First-principles data

According to PBEsol, CrIr<sub>6</sub>Pd (P4/mmm) has a cell volume per atom of 13.8 Å^3/atom.
At the r2SCAN level, NiSnBi (R-3m) shows a cell volume per atom of 23.3 Å^3/atom.
At the r2SCAN level, Zr<sub>2</sub>Co<sub>2</sub>Li (Immm) shows a cell volume per atom of 15.6 Å^3/atom.
At the PET-OMAD-S (machine-learned potential) level, HfGe6C7 (Imm2) shows a cell volume per atom of 12.5 Å^3/atom.
According to PBEsol, AlBP<sub>2</sub> (Pmn2<sub>1</sub>) has a cell volume per atom of 15.5 Å^3/atom.
At the LDA level, Ti2F3Br3 (Amm2) shows a cell volume per atom of 21.5 Å^3/atom.
At the PBEsol level, V2OF4 (C2/c) shows a cell volume per atom of 11.6 Å^3/atom.
At the r2SCAN level, Mg<sub>2</sub>CdSe<sub>3</sub> (Cc) shows a cell volume per atom of 27.0 Å^3/atom.
At the PBEsol level, Pb<sub>4</sub>MgTe<sub>2</sub>SSe<sub>2</sub> (I4mm) shows a cell volume per atom of 28.9 Å^3/atom.
At the r2SCAN level, α-silver gallium oxide shows a cell volume per atom of 12.0 Å^3/atom. In the lab, AgGaO2 (Pna21) shows a volume of 13.59 Å³/atom (293 K, diffraction).
At the SevenNet-l3i5 (machine-learned potential) level, MgZn<sub>2</sub>S<sub>3</sub> (Imm2) shows a cell volume per atom of 21.2 Å^3/atom.
According to r2SCAN, SC16 GaAs (Pa-3) has a cell volume per atom of 21.1 Å^3/atom. In the lab, GaAs (F-43m) shows a volume of 22.59 Å³/atom (diffraction).
According to N12, HfTaGa (Ima2) has a cell volume per atom of 17.7 Å^3/atom.
At the r2SCAN level, Co<sub>3</sub>Pd<sub>2</sub>Ni<sub>3</sub> (R3m) shows a cell volume per atom of 11.9 Å^3/atom.
At the PBEsol level, CuCoTiSe<sub>4</sub> (Imma) shows a cell volume per atom of 18.6 Å^3/atom.
According to PET-MAD-S 1.6 (machine-learned potential), AgGeSiP<sub>3</sub> (Cm) has a cell volume per atom of 20.2 Å^3/atom.
At the r2SCAN+rVV10 level, Ni<sub>2</sub>InGa<sub>2</sub> (P-3m1) shows a cell volume per atom of 14.9 Å^3/atom.
According to r2SCAN, NbMoW<sub>2</sub> (Imm2) has a cell volume per atom of 16.3 Å^3/atom.
According to r2SCAN, Zr<sub>5</sub>Pt (Cmmm) has a cell volume per atom of 21.3 Å^3/atom.
At the HSE06+D3 level, LiH<sub>4</sub>PCO<sub>3</sub> (P2<sub>1</sub>/c) shows a cell volume per atom of 9.6 Å^3/atom. In the lab, it shows a volume of 9.95 Å³/atom (85 K, diffraction).
According to SevenNet-0+D3(BJ) (machine-learned potential), ZrHf<sub>2</sub>Se<sub>3</sub>S<sub>3</sub> (Cm) has a cell volume per atom of 22.9 Å^3/atom.
According to r2SCAN, Ti<sub>2</sub>TaVN<sub>2</sub> (P4mm) has a cell volume per atom of 11.9 Å^3/atom.
At the PBEsol level, ordered Cd<sub>0.25</sub>Hg<sub>0.75</sub>Se<sub>0.75</sub>Te<sub>0.25</sub> (R3m) shows a cell volume per atom of 30.2 Å^3/atom.
According to HSE06, MnSbO<sub>4</sub> (P2/c) has a cell volume per atom of 10.9 Å^3/atom.